Computed values

Fe1 Pd3 in P6_3/mmc, #194, neutral iron-on-palladium antisite defect, cell size N_atoms = 24 / DFT (PBEsol) / electronic DOS in a window of about ±0.4 eV centered on the Fermi energy 0.836 states/eV per atom / near-E_F spin polarization -48.36 % / total spin moment per cell 27.27 μB / largest atomic spin magnetic moment 3.271 μB
Ag2 Al1 Cu2 Ti1 in Amm2, #38 / PET-MAD-S 1.6 (machine-learned potential) / cell volume per atom 14.6 Å^3/atom
Al5 Nb1 Ni1 Ru5 in I-4m2, #119, neutral ruthenium vacancy (next to 6 Al, 2 Nb and 6 Ru), cell size N_atoms = 24 / HSE06 hybrid DFT / electronic DOS in a window of about ±0.4 eV centered on the Fermi energy 0.218 states/eV per atom
ordered Sr0.125Ca0.875 in Fm-3m, #225 / DFT (PBEsol) / electronic DOS in a window of about ±0.4 eV centered on the Fermi energy 1.223 states/eV per atom
Fe1 Nb2(100) slab in I4/mmm, #139, 6.2 Å thick film / HSE06 hybrid DFT / work function 3.83 eV
Hf1 Pd4 Pt3(100) slab in Immm, #71, 9.8 Å thick film / SevenNet-l3i5 (machine-learned potential) / surface energy γ 1.52 J m-2
Cu1 S2 Sb1 in C2/c, #15 / DFT (PBEsol) / cell volume per atom 20.1 Å^3/atom; vs experimental value: Cu1 S2 Sb1 (Pnma): volume = 20.70 Å³/atom (diffraction)
Co3 Ni5 Pd2 in Cm, #8, neutral cobalt-on-palladium antisite defect (next to 5 Co, 3 Ni and 5 Pd), vs. pure elements, 30 atoms/cell / DFT (PBEsol) / E_form 0.12 eV
γ-MoC, vanadium substitutional on molybdenum, site fraction 1/18 / r2SCAN meta-GGA / electronic DOS in a window of about ±0.4 eV centered on the Fermi energy 0.247 states/eV per atom
SnSSe in P2/m / r2SCAN+D3(BJ) / cell volume per atom 24.7 Å^3/atom
ordered In0.25Ga0.75Sb in Pmm2, #25, neutral antimony vacancy (next to 4 Ga), cell size N_atoms = 32 / HSE06 hybrid DFT / calculated energy gap between occupied and unoccupied states 0.000 eV
TiNb2Cu12 in I4/m / PET-OMat-S (machine-learned potential) / elastic Debye temperature θ_D 256.2 K
Ge13SiC2 in P1 / PBEsol0 (remark: doubtful) / calculated largest energy gap near the Fermi level 0.472 eV / calculated energy gap between occupied and unoccupied states 0.472 eV
Ir4 Sc3 Ti1(110) slab in P4/mmm, #123, 8.7 Å thick film / DFT (PBEsol) / work function 4.28 eV
SrAu2AgAl2, (11-20) film, about 9 Å thick / DFT (PBEsol) / electronic DOS in a window of about ±0.2 eV centered on the Fermi energy 0.494 states/eV per atom
ordered WS0.75Te1.25 in Cm, #8 / r2SCAN+rVV10 / mean S–neighbor distance (3 nearest neighbors) 2.424 Å
Rh2 Sn1 Ti1(100) slab in I4/mmm, #139, 6.1 Å thick film / HSE06 hybrid DFT / calculated band gap 0.00 eV
Mg3 Mn1 N3 in Cmcm, #63, neutral manganese vacancy, cell size N_atoms = 28 / HSE06 hybrid DFT / calculated energy gap between occupied and unoccupied states 1.521 eV / total spin moment per cell 1 μB / largest atomic spin magnetic moment 0.969 μB
Br1 Ga1 S1 in Pmn2_1, #31 / DFT-LDA / cell volume per atom 23.6 Å^3/atom
Cd1 S3 Te2 Zn4 in Imm2, #44 / MACE-MPA-0+D3(BJ) (machine-learned potential) / VRH shear modulus G 17.91 GPa / polycrystalline Young's modulus (Hill) 48.88 GPa / ν (Hill average) 0.364 / longitudinal wave velocity of the polycrystalline aggregate 4.077 km/s / aggregate shear-wave velocity V_S 1.883 km/s / elastic Debye temperature θ_D 219.4 K
Nb1 O5 V1 in Pnma, #62, magnesium substitutional on vanadium, site fraction 1/4 / DFT-LDA (remark: doubtful: it includes the strain energy of another functional's geometry) / ΔE_sub 7.53 eV
YTi2Ir2, (100) film, about 8 Å thick (on the ordered crystal's own axes), with Pt for the outermost Ir / HSE06 hybrid DFT / electronic DOS in a window of about ±0.2 eV centered on the Fermi energy 0.524 states/eV per atom / near-E_F spin polarization 11.86 % / largest atomic spin magnetic moment 0.965 μB
Co1 Mn1 Rh1 Ti1(110) slab in F-43m, #216, 8.4 Å thick film / DFT-LDA / net magnetization 1.04 μB/atom
tetragonal KBH4(100) slab, 4.6 Å thick film / HSE06+BSE / E_b (lowest direct exciton) 2.401 eV / E_X (lowest bright state) 4.200 eV
Al5 Fe2 Ti1 in I4/mmm, #139 / HSE12s / calculated band gap 0.00 eV
ordered LaP0.8As0.2(010) slab in Immm, #71, 12.0 Å thick film / HSE06 hybrid DFT / electron affinity (EA) 3.73 eV
Ag2 Cd1 I4(101) slab in I-42m, #121, 11.3 Å thick film / DFT (PBEsol) / electron affinity (EA) 3.80 eV
O3 Ti2 in Immm, #71 / r2SCAN-L / electronic DOS in a window of about ±0.4 eV centered on the Fermi energy 0.531 states/eV per atom
YVGe in P4/nmm / PBEsol+DMFT / maximum PM-phase persistent d-shell moment 0.363 μB / largest instantaneous d-electron local moment 1.948 μB / quasiparticle mass enhancement factor m*/m_b 1.151
Pt3 S4 Se1 Te1, neutral tellurium-on-selenium antisite defect in a sheet, cell size N_atoms = 36 / TASK / calculated largest energy gap near the Fermi level 1.843 eV / calculated energy gap between occupied and unoccupied states 1.843 eV
Ge2 O8 Si1 Sn1 in P2/m, #10, neutral oxygen vacancy (next to 2 Ge and 1 Sn), cell size N_atoms = 48 / HSE06 hybrid DFT / calculated largest energy gap near the Fermi level 3.697 eV / calculated energy gap between occupied and unoccupied states 3.697 eV
D022 VPd3(100) slab, 3.8 Å thick film / BLYP (remark: not the ground state) / calculated band gap 0.00 eV